Computed values

We ran PET-OMAD-S (machine-learned potential) on In6P5As (C222) and found that its average volume per atom is 26 Å³ per atom. We ran r2SCAN meta-GGA on Li3Ag3Sn2 (Pmm2) (-1% biaxial strain in the (001) plane) and found that its average volume per atom is 18 Å³ per atom. When tetragonal rutile O2V is calculated with SevenNet-l3i5 (machine-learned potential) (remark: doubtful: it relaxed to a cell whose proportions differ from the given one's by over 8%), the average volume per atom is 10 Å³ per atom. As measured, O2V (P42/mnm) has a volume of 9.77 Å³/atom (diffraction). We ran r2SCAN meta-GGA on HTT CuLa2O4 (uniaxially strained by -1% along [001]) and found that its average volume per atom is 13 Å³ per atom. In experiments on unstrained CuLa2O4 (Cmce), the volume is 13.63 Å³/atom (diffraction). We ran RPBE on AlO6Sc2Y (R3, #146) and found that its average volume per atom is 12 Å³ per atom. We ran PET-OMat-S (machine-learned potential) on Ga6Nb4Si3Zn3 (Pmm2, #25) and found that its average volume per atom is 16 Å³ per atom. We ran GFN1-xTB (tight binding) on AsGa6P5 (Pmm2, #25) (biaxially strained by -0.8% in the (100) plane) and found that its average volume per atom is 23 Å³ per atom. When AlCo2Ta (P4/mmm, #123) is calculated with r2SCAN meta-GGA, the average volume per atom is 13 Å³ per atom.